Computed values

crystal & symmetry & case & theory & remark & result & measured \\
\hline
MnP & Pnma & (001) surface plane, slab thickness = 11.6 Å & WC & doubtful: it includes the strain energy of another functional's geometry & surface energy γ 2.37 J/m² & - \\
CaPd5 & P6/mmm & Sr substituting for Ca, 1 in 6 & PBEsol & - & ΔE$_{sub}$ 0.00 eV & - \\
InN & - & (110) slab, ~11 Å thick, outermost In replaced by Al & PBEsol & - & ionization energy 5.31 eV & - \\
ordered Ta$_{0.5}$Nb$_{0.5}$N & Amm2 & - & PBE & - & lowest optical phonon frequency at Γ (imaginary shown as negative) 167.3 cm-1 & - \\
ordered W$_{0.5}$Mo$_{0.5}$C & Pmm2 & substitutional P impurity at the C site (P$_{\mathrm{C}}$) (next to 4 Mo and 2 W), dopant: P, 25% & rSCAN & - & density of states N(E) averaged over approximately E$_F$ ± 0.4 eV 0.201 states/eV per atom & - \\
Hf$_3$Si$_3$P$_8$ & C2 & neutral antisite Hf on the Si sublattice (Hf$_{\mathrm{Si}}$) (6-fold site), 28-atom cell, chemical potentials of the pure elements & PET-OMat-S (machine-learned potential) & - & E$_f$ -2.08 eV & - \\
AgCo & R$\bar{3}$m & (11$\bar{2}$0) surface plane, slab thickness = 8.0 Å & PBEsol & - & work function φ 4.29 eV & - \\
ordered W$_{0.5}$Mo$_{0.5}$Se$_{1.5}$Te$_{0.5}$ & P3m1 & neutral antisite Se on the Te sublattice (Se$_{\mathrm{Te}}$), 24-atom simulation cell & r2SCAN & - & calculated largest energy gap near the Fermi level 0.806 eV; calculated energy gap between occupied and unoccupied states 0.806 eV & - \\
Al$_5$GaAs$_6$ & Cm & - & PBE & - & ΔE$_f$ -0.45 eV atom⁻¹ & - \\
cubic GaMn$_3$ & Fm$\bar{3}$m & - & PBEsol & not the ground state & V/N 11.3 Å³/atom & - \\
BiSeCl & Pnma & (001) surface plane, slab thickness = 7.8 Å & PBE & - & calculated direct gap E$_g$,dir 1.872 eV & - \\
WTiNaO$_4$ & - & nanosheet & r2SCAN & doubtful: the average over energy may be far from the value at the Fermi level itself, and can even change the other way & spin polarization near the Fermi level 38.08 % & - \\
SnHf$_3$Se$_2$S$_6$ & - & neutral vacancy on the S sublattice (V$_{\mathrm{S}}$) (next to 2 Hf and 1 Sn) in a sheet, 36-atom simulation cell & r2SCAN & doubtful & electron affinity χ 5.33 eV & - \\
InAlGa2As3Sb & Cm & - & HSE06 & doubtful: it includes the strain energy of another functional's geometry & alloy formation enthalpy from the Cm parent compounds InGa$_3$As$_3$Sb and InAl$_3$As$_3$Sb -2.292 meV atom⁻¹ & - \\
PdCo$_3$ & Imm2 & - & MEAM (force field) & - & V/N 12.4 Å³/atom & - \\
alpha-Sn & Fd-3m & (001) surface, 9.8 Å film, hydrogen-capped & PBEsol & - & calculated band-gap energy 0.60 eV & bulk Sn (Fd-3m): band gap = 0 eV (at an unstated temperature) \\